{"formula": "orthorhombic WMn2AlB4", "sg": "Pmmm", "xc": "DFT-LDA", "density of states N(E) averaged over approximately E_F ± 0.2 eV [states/eV per atom]": 0.522, "spin polarization ratio near the Fermi energy [%]": 24.47, "max. atomic spin moment m_s [Bohr magnetons]": 0.988}
{"formula": "Ge3Si3N8", "sg": "P-6", "xc": "GAM", "volume per atom [Å³ per atom]": 11}
{"formula": "tetragonal FePt4Pd", "sg": "P4/mmm", "case": "moments aligned in the same direction", "xc": "GGA-PBEsol", "remark": "doubtful", "magnetization M [Bohr magnetons per atom]": 0.6}
{"formula": "orthorhombic In2TeS", "sg": "Ima2", "case": "biaxial ε_∥ = +1.2%, (001) plane", "xc": "r²SCAN", "energy relative to the unstrained structure [meV/atom]": 1.190, "average of the two in-plane principal stresses (tension taken as positive) [GPa]": 0.555}
{"formula": "tetragonal VHfS4", "sg": "I-4", "case": "collinear AFM, moments changing sign from one (001) plane to the next", "xc": "MS-B86bl", "max. atomic spin moment m_s [Bohr magnetons]": 0.972}
{"formula": "orthorhombic ScIn3AlN5", "sg": "Imm2", "case": "biaxial ε_∥ = +2%, (001) plane", "xc": "HSE", "computed E_g (direct) [eV]": 1.614, "energy relative to the unstrained structure [meV/atom]": 4.950, "average of the two in-plane principal stresses (tension taken as positive) [GPa]": 2.728}
{"formula": "tetragonal Rb3NiO2", "sg": "P42/mnm", "case": "+2.25% uniaxial deformation along [110], cell otherwise fixed", "xc": "GGA-PBEsol", "magnetization M [Bohr magnetons per atom]": 0.2}
{"formula": "BaNdV2O5", "sg": "P4/mmm", "xc": "MACE-MPA-0 (machine-learned potential)", "K_0 [GPa]": 121}
{"formula": "TbPtC2", "sg": "Amm2", "case": "-2% uniaxial strain along [100]", "xc": "GGA-PBEsol", "volume per atom [Å³ per atom]": 13}
{"formula": "monoclinic Co2Pt2Ni7", "sg": "C2/m", "xc": "v2-sregTM", "computed band gap [eV]": 0.0}
{"formula": "orthorhombic Mg5S3Se2", "sg": "Immm", "xc": "PET-MAD-S 1.6 (machine-learned potential)", "volume per atom [Å³ per atom]": 19}
{"formula": "orthorhombic Mg2HgZnSeTe3", "sg": "Pmm2", "xc": "B1WC", "computed band gap [eV]": 1.8}
{"formula": "hexagonal ScAlO3", "sg": "P63/mmc", "xc": "MACE-MPA-0 (machine-learned potential)", "remark": "without LO-TO splitting", "highest-frequency Γ mode without LO–TO splitting [cm^-1]": 714}
{"formula": "tetragonal BaLuTe2Cl", "sg": "P4/mmm", "xc": "DD-PBE0", "computed E_g (direct) [eV]": 2.036}
{"formula": "cubic SnHg3S4", "sg": "P-43m", "case": "biaxial ε_∥ = +2%, (001) plane", "xc": "HSE", "volume per atom [Å³ per atom]": 28}
{"formula": "orthorhombic Na2TlInBr4", "sg": "Imma", "xc": "r²SCAN", "remark": "doubtful: it includes the strain energy of another functional's geometry", "E_rel (reference: P2/m ordering, 46% unlike pairs) [meV/atom]": 3.221}
{"formula": "trigonal Hf2TaS2Se4", "sg": "P3m1", "xc": "MS1", "remark": "doubtful: it includes the strain energy of another functional's geometry", "ΔH_f [eV/atom]": -1.2}
{"formula": "NbNi7", "sg": "P-6m2", "xc": "r²SCAN", "volume per atom [Å³ per atom]": 11}
{"formula": "orthorhombic AuCu2GaS4", "sg": "Fmm2", "xc": "GGA-PBEsol", "density of states N(E) averaged over approximately E_F ± 0.4 eV [states/eV per atom]": 0.573}
{"formula": "cubic Ba4Ga6O12S", "sg": "I-43m", "xc": "SevenNet-l3i5+D3(BJ) (machine-learned potential)", "volume per atom [Å³ per atom]": 20}
{"formula": "tetragonal Nb2Rh2InSb", "sg": "I-42d", "xc": "HSE", "K_0 [GPa]": 175}
{"formula": "tetragonal UNI", "sg": "P4/nmm", "xc": "r2SCAN+D3(BJ)", "max. atomic spin moment m_s [Bohr magnetons]": 1.618}
{"formula": "NbTa7", "sg": "P4/mmm", "xc": "MACE-MPA-0 (machine-learned potential)", "ΔH_f [eV/atom]": 0.0}
{"formula": "tetragonal Ba4Mg3Zn", "sg": "P4/mmm", "case": "biaxial ε_∥ = +2.4%, (001) plane", "xc": "HSE", "computed band gap [eV]": 0.0}
{"formula": "Au4AlGa", "sg": "Pmc21", "xc": "r²SCAN", "volume per atom [Å³ per atom]": 17}
{"formula": "Ba2Sr2SnGeS8", "sg": "Pm", "xc": "mBJ", "computed E_g (direct) [eV]": 3.354}
{"formula": "tetragonal USbTe", "sg": "I4/mmm", "xc": "MVS", "density of states N(E) averaged over approximately E_F ± 0.2 eV [states/eV per atom]": 0.471, "spin polarization ratio near the Fermi energy [%]": 71.36, "max. atomic spin moment m_s [Bohr magnetons]": 2.720, "experimental value": "USbTe (tetragonal P4/nmm): ordered moment 1.93 μB (single crystal, for U, magnetization)"}
{"formula": "monoclinic Co6NiPd", "sg": "Pm", "case": "ordered Pm structure with 67% unlike-atom pairs", "xc": "r²SCAN", "ΔH_f [eV/atom]": 0.0}
{"formula": "trigonal CaSn2S3", "sg": "P-3m1", "case": "under 4.5 GPa", "xc": "HSE", "computed band gap [eV]": 0.7}
{"formula": "rhombohedral Mg3Al2O6", "sg": "R3m", "xc": "DFT-LDA", "remark": "doubtful: it includes the strain energy of another functional's geometry", "ΔH_f [eV/atom]": -2.9}
{"formula": "orthorhombic Ba4TiRuO8", "sg": "Cmmm", "case": "ε_[010] = -1.5%, uniaxial", "xc": "GGA-PBEsol", "density of states N(E) averaged over approximately E_F ± 0.4 eV [states/eV per atom]": 0.263, "spin polarization ratio near the Fermi energy [%]": -89.97, "max. atomic spin moment m_s [Bohr magnetons]": 1.306, "energy relative to the unstrained structure [meV/atom]": 1.744, "applied uniaxial stress (σ > 0 for tension) [GPa]": -2.476}
{"formula": "tetragonal Ca5PdAg4", "sg": "P4/mmm", "case": "ε_[100] = +1%, uniaxial", "xc": "rev-vdW-DF2", "density of states N(E) averaged over approximately E_F ± 0.2 eV [states/eV per atom]": 0.599}